First-principles data

trigonal Se in P3₁21 by r²SCAN+rVV10 (remark: doubtful: it relaxed to a cell whose proportions differ from the given one's by over 8%) -> volume 26.8 A^3/atom [experimental value: volume 27.26 Å³/atom (diffraction)]
Mg₂Hg₂Se₃Te in P4̄m2, (100) plane strained biaxially by +1.6%, remaining dimensions unchanged by PBEsol (remark: doubtful: differences from other cells or methods may come from unequal k-meshes, smearings or other settings; without LO-TO splitting) -> highest Γ-point phonon frequency 278 1/cm
YRuIr in Imma, -1.5% biaxial strain in the (001) plane by OFR2 -> calculated Eg 0.00 eV
moganite (SiO2) in C2/c, +3% biaxial strain in the (100) plane by BKS (force field) (remark: doubtful) -> volume 12.6 A^3/atom [experimental value: unstrained SiO2 (C2/c): volume 12.67 Å³/atom (298 K, diffraction)]
Zn3MoN4 in Pmn21, -2% biaxial strain in the (001) plane by vdW-DF-cx -> strain energy 8.273 meV per atom, mean in-plane stress σ∥ (positive = tensile) -5.338 GPa
MgLaPd2Ge in I-4m2 by TM -> formation energy per atom -0.66 eV per atom
HfTiGe4 in Amm2, +2.4% biaxial strain in the (001) plane by r²SCAN -> volume 17.4 A^3/atom
ZnHg₃Se₃Te in R3m by PET-OMAD-S (machine-learned potential) -> volume 28.4 A^3/atom
AlPt₄Ba in F4̄3m by SCAN+rVV10 -> calculated Eg 0.00 eV
LuRu3B in Pm-3m by PBEsol -> formation energy per atom -0.27 eV per atom
SnAu₂S₃ in Cc by PBEsol+D3(BJ) -> me* 0.31 mₑ
SnZrO₄ in I4̄m2 by rSCAN -> volume 14.1 A^3/atom
LiRhS2 in R-3m by r²SCAN -> volume 15.8 A^3/atom
Ge₃SnO₈ in C2/m by r²SCAN -> average of the 6 shortest interatomic distances from the Sn site 2.034 angstrom
Pb₃Co₂Mn in Cmmm by r²SCAN -> calculated Eg 0.00 eV
MgSc₂O₄ in R3m by r²SCAN -> volume 12.1 A^3/atom
AlWO₄ in P2₁/c by LDA (remark: doubtful: it includes the strain energy of another functional's geometry) -> ΔE relative to C2/m 126.2 meV per atom
Pt₂LaSrP₂ in P3̄m1 by HSE06 -> calculated Eg 0.00 eV
hR24-WB₃ by r²SCAN -> formation energy per atom -0.31 eV per atom
PbGe₆Si in P3m1 by PBEsol -> lowest zone-centre optic mode frequency (negative when imaginary) 30.67 1/cm
Kr in Pm3̄n, under an applied pressure of 3 GPa by rVV10 -> lowest zone-centre optic mode frequency (negative when imaginary) 33.17 1/cm
Al₃Ga₂Sb₅ in Imm2 by HSE06 -> calculated Eg^dir 1.504 eV
In3Sc2Au2Zn in P-4m2, on the lattice of Mg3Sc2Au2Zn by PBEsol -> calculated Eg 0.00 eV
SnCrNa₂I₆ in R3 by HSE06 -> net magnetization 0.40 μB per atom